Computed values

Within optB88-vdW, a 2D sheet of InSbTe3 (space group R3m) (1L) is found to have a calculated energy band gap of 0.32 eV.
A neutral V_Pt center (next to 1 Ge, 6 Pt and 3 Si) in Pt8GeSi3 (space group P2/m) (24-atom cell, chemical potentials of the pure elements) was studied in r²SCAN (remark: doubtful: it includes the strain energy of another functional's geometry), where its ΔE_f equals 1.58 eV.
Within HSE06, Cu3BrI2 (100) (space group Imm2) (slab thickness = 4.2 Å) is found to have an ionization energy of 5.68 eV.
Within r²SCAN, β-WB (001) (slab thickness = 9.3 Å) is found to have a D(E) averaged from about 0.2 eV below to about 0.2 eV above E_F of 0.567 states/eV per atom.
HfTaN2 (11-20) (space group P-6m2) (slab thickness = 7.5 Å) was studied in GGA-PBEsol, where its E_vac − E_F equals 4.17 eV.
Sc2InAlN4 (space group Pmmm) was studied in MACE-MPA-0 (machine-learned potential), where its K_0 equals 203 GPa.
HfZr2N3 (001) (space group I4/mmm) (slab thickness = 20.6 Å) was studied in GGA-PBE, where its avg. NN distance r_NN equals 2.255 angstrom, its film thickness (nucleus to nucleus) equals 18.41 angstrom and its minimum nearest-neighbour distance equals 2.188 angstrom.
A sheet of Zr2Se3S (space group Cm) (2 layers) was studied in PBE0@PBE, where its calculated energy band gap equals 1.86 eV.
Li substituting for Ge in a sheet of GeTiO3 (1 in 6) was studied in HSE03 (remark: doubtful), where its EA equals 4.59 eV.
Within LDA, a neutral V_P center in zinc-blende InP (space group F-43m) (32-atom simulation cell, In-rich chemical potentials) (remark: doubtful: it includes the strain energy of another functional's geometry) is found to have a ΔE_f of 2.61 eV.
Within HSE06, the (11-20) surface of AlBN2 (space group P3m1) (7.1 Å film) is found to have an EA of 2.13 eV.
Measurements on CuInSe2 (I-42d) find an ionisation energy of 5.65 eV (single crystal, (011) face, photoelectron spectroscopy). Within LDA, chalcopyrite CuInSe2 (110) (slab thickness = 8.1 Å) is found to have an ionization energy of 5.28 eV.
A neutral V_N center in Ga3Al2InN3P3 (space group P31m) (36-atom cell, chemical potentials of the pure elements) was studied in PET-OMAD-S (machine-learned potential), where its ΔE_f equals 2.30 eV.
Within PBE+D3(BJ), monoclinic AlGaO3 (remark: doubtful: it includes the strain energy of another functional's geometry) is found to have a heat of formation of -2.45 eV per atom.
Within GGA-PBE, CoNiSi4 (space group R-3m) is found to have an atomic volume of 13.0 Å³/atom.
Within TPSS, a neutral H_i center in W2B (space group I4/mcm) (24-atom simulation cell, W-rich chemical potentials) (remark: doubtful: it includes the strain energy of another functional's geometry) is found to have a ΔE_f of 0.88 eV.
A C_N center in B2PN (space group P-4m2) (substitution level 1/8) was studied in r²SCAN, where its a-axis lattice constant equals 2.884 angstrom, its c equals 4.182 angstrom, its average distance from the dopant site to its 4 nearest neighbors equals 1.685 angstrom and its relative variation of the volume per atom equals -0.086 %.
Within RPBE, MoCoSi (space group F-43m) is found to have a magnetization M of 0.00 Bohr magnetons per atom.
Within GGA-PBEsol, Cu substituting for Pd in PdSe2 (space group Pa-3) (25% Cu) is found to have a D(E) averaged from about 0.4 eV below to about 0.4 eV above E_F of 0.567 states/eV per atom.
Within Stillinger-Weber (force field), HgZnTeSe (space group P3m1) is found to have an atomic volume of 27.7 Å³/atom.
Within GGA-PBEsol, a 2D sheet of Hf2Pt2Se3S5 is found to have a heat of formation of -0.94 eV per atom.
Within r2SCAN+D3(BJ)-ATM, As2SSeBrCl (space group Pm) is found to have an atomic volume of 24.3 Å³/atom.
Within PET-OMat-S (machine-learned potential), a Sb_Se center in SnGe2SeTe2 (space group P3m1) (substitution level 1/4) is found to have a substitution energy of 1.03 eV.
Within LDA, the (10-10) surface plane of niccolite (NiAs) (slab thickness = 6.3 Å) is found to have an E_vac − E_F of 5.20 eV.